DFT results

* MoRu2Co (space group P4/mmm), on the lattice of NbRu2Co: PBEsol magnetic moment per atom 0.00 μB per atom
* Mn2LaGe2C (space group P4/mmm): PBE magnetic moment per atom 0.21 μB per atom
* Ni6Pd3Fe2Mn (space group Pmm2), ε_biax = +2.4% in the (001) plane, all other strains zero: vdW-DF-C09 magnetic moment per atom 1.20 μB per atom
* AlFe2B2 MAB phase, +1% biaxial strain parallel to (100): PBE magnetic moment per atom 0.54 μB per atom; vs observed: unstrained AlFe2B2 (orthorhombic AlFe2B2 type, Cmmm): saturation moment per atom 0.5 μB (powder, SQUID magnetometry)
* ilmenite-type SnMnO3, under 3 GPa: PBEsol magnetic moment per atom 0.00 μB per atom
* Sn4VS9Se (space group P3m1): r2SCAN magnetic moment per atom 0.07 μB per atom
* Ni2Pt (space group I4/mmm): PBEsol magnetic moment per atom 0.55 μB per atom
* Sr2SbVO6 (space group Pm), +2% [100] uniaxial strain: vdW-DF-C09 magnetic moment per atom 0.07 μB per atom